First-principles data

| formula | space group | case | functional | result | experimental value |
|---|---|---|---|---|---|
| triclinic C₁₄H₁₆Cl₂N₂O₆ | P1̄ | under 1 GPa pressure | rVV10 | calculated minimum direct band gap 1.397 eV | - |
| orthorhombic ZnPb₂CdO₄ | Imm2 | under 2.5 GPa pressure | TASK | calculated minimum direct band gap 2.585 eV | - |
| tetragonal Zn₄O₃Se | I4̄2m | constrained to the Zn₄O₃S lattice | CAM-B3LYP | calculated minimum direct band gap 4.837 eV | - |
| orthorhombic HfK₂HF₅ | Amm2 | - | MS1 | calculated minimum direct band gap 5.795 eV | - |
| orthorhombic Al₃N₂As | Cmc2₁ | - | DFT-HSE06 | calculated minimum direct band gap 3.005 eV; harmonic average of the effective mass of holes over crystal directions 0.869 m₀ | - |
| trigonal AlGaCu₂O₄ | P3̄m1 | - | GW (G0W0@PBE) | calculated minimum direct band gap 3.535 eV | - |
| XeF2 | I4/mmm | - | HSE06+D3 | calculated minimum direct band gap 4.833 eV | - |
| monoclinic Al₃ScGa₂N₄P₂ | Cm | under biaxial strain of -1% in the (001) plane | DFT-r2SCAN | calculated minimum direct band gap 0.295 eV | - |
| monoclinic CdI₃ | C2 | - | DFT-PBEsol | calculated minimum direct band gap 1.960 eV | - |
| rhombohedral Sb₆TeO₁₂ | R3̄ | - | HLE16 | calculated minimum direct band gap 3.120 eV | - |
| monoclinic C₁₀H₈N₂ | P2₁/c | - | GW (G0W0@r2SCAN) | calculated minimum direct band gap 5.547 eV | - |
| monoclinic GeH₂Br₂ | C2/m | constrained to the GeH₂Cl₂ lattice | MS2 | calculated minimum direct band gap 2.905 eV | - |
| tetragonal perovskite NbKO₃ | - | under biaxial strain of +2% in the (110) plane | DFT-r2SCAN | calculated minimum direct band gap 2.725 eV | - |
| orthorhombic HfCaN₂ | Pmmn | - | HLE17 | calculated minimum direct band gap 2.056 eV | - |
| triclinic C₅H₈BrIN₂OTe | P1̄ | - | DFT-r2SCAN | calculated minimum direct band gap 2.209 eV | - |
| C10H9BrClNO2 | P21 | at 8 GPa | rev-vdW-DF2 | calculated minimum direct band gap 3.493 eV | - |
| triclinic C₁₂H₇NO₃ | P1̄ | under 3 GPa pressure | HSE06+D3 | calculated minimum direct band gap 2.755 eV | - |
| tetragonal Ba₆SiGeO₂ | I4̄2m | -3% strain applied along the [110] axis | DFT-HSE06 | calculated minimum direct band gap 0.228 eV | - |
| Ca2HfTiO6 | I4/m | at 1.5 GPa | evGW0@PBEsol | calculated minimum direct band gap 5.392 eV | - |
| rhombohedral AgF₂H | R3̄m | under biaxial strain of +1% in the (0001) plane | DFT-HSE06 | calculated minimum direct band gap 3.494 eV | - |
| orthorhombic GaTlTe₂ | Ama2 | - | DFT-HSE06 | calculated minimum direct band gap 1.380 eV; harmonic average of the effective mass of holes over crystal directions 0.781 m₀ | GaTlTe2 (I4/mcm): hole mass = 0.73 m_e (Hall effect analysis) |
| tetragonal GaInCuAgSe₄ | I4̄ | - | r2SCAN0 | calculated minimum direct band gap 1.919 eV | - |
| cubic ScCa₂AsO₆ | Fm3̄m | - | QSGW | calculated minimum direct band gap 7.678 eV | - |
| C7H9N | Fdd2 | at 1.5 GPa | SCC-DFTB+LJ (tight binding) | calculated minimum direct band gap 4.308 eV | - |